{"formula": "orthorhombic Al5Nb3", "sg": "Pmmm", "case": "(001)-plane biaxial strain: +1.5%, cell clamped out of plane", "xc": "DFT-PBEsol", "density of states within about 0.2 eV of the Fermi level [states/eV per atom]": 0.543, "mean in-plane stress, positive in tension [GPa]": 4.444}
{"formula": "trigonal LuLaO3", "sg": "P3m1", "xc": "DFT-PBE", "lowest optical phonon at the zone centre (negative if imaginary) [cm⁻¹]": 93.94, "mean electronic relative permittivity": 4.500, "long-wavelength refractive index (mean over directions)": 2.121, "birefringence (extraordinary less ordinary index)": -0.043}
{"formula": "monoclinic ordered In0.25Ga0.25Al0.5N", "sg": "Cm", "xc": "DFT (LDA)", "formation energy [eV per atom]": -1.3}
{"formula": "trigonal SnLi2N2", "sg": "P-3m1", "case": "uniaxial strain ∥ [0001]: +1.5%", "xc": "AM05", "calculated band gap [eV]": 2.0}
{"formula": "C49 ZrSi2", "xc": "DFT-PBEsol", "density of states within about 0.2 eV of the Fermi level [states/eV per atom]": 0.239}
{"formula": "hexagonal SiO2", "sg": "P6_422", "case": "uniaxial strain ∥ [1-100]: -0.75%", "xc": "DFT-PBEsol", "calculated band gap [eV]": 5.5, "lab value": "unstrained SiO2 (α-quartz, P3121): band gap 8.9 eV"}
{"formula": "C15 ZrFe2", "sg": "Fd-3m", "case": "-0.75% uniaxial strain along [110]", "xc": "DFT-PBEsol", "volume [Å³ per atom]": 14, "lab value": "unstrained ZrFe2 (Fd-3m): volume 14.83 Å³/atom (diffraction)"}
{"formula": "RuNiF6", "case": "sheet", "xc": "DFT-PBEsol", "remark": "not the ground state", "mean distance to the nearest neighbour [Å]": 1.939, "height between the outermost atoms [Å]": 2.067, "lattice constant a [Å]": 5.260, "mean distance from the F site to its 2 nearest neighbours [Å]": 1.966}
{"formula": "FeNi7", "sg": "Cmmm", "case": "+2.4% uniaxial strain along [001]", "xc": "PET-OMat-S (machine-learned potential)", "energy relative to the unstrained cell [meV/atom]": 4.412, "uniaxial stress, positive in tension [GPa]": 5.139}
{"formula": "monoclinic PtTiZr2Si4", "sg": "Pm", "case": "biaxially strained by +2% in the (001) plane", "xc": "DFT-r2SCAN", "lattice constant a [Å]": 5.118, "lattice constant b [Å]": 3.811, "lattice constant c [Å]": 7.030, "density [g/cm³]": 6.554, "mean distance to the nearest neighbour [Å]": 2.525, "shortest distance from Pt to its first shell of neighbours [Å]": 2.407}
{"formula": "tetragonal FeLaSi", "sg": "P4/nmm", "case": "uniaxial strain ∥ [110]: -0.5%", "xc": "MACE-MPA-0 (machine-learned potential)", "lowest optical phonon at the zone centre (negative if imaginary) [cm⁻¹]": 83.76}
{"formula": "rhombohedral GaLiTe2", "sg": "R3m", "xc": "DFT-PBE", "bulk modulus [GPa]": 24}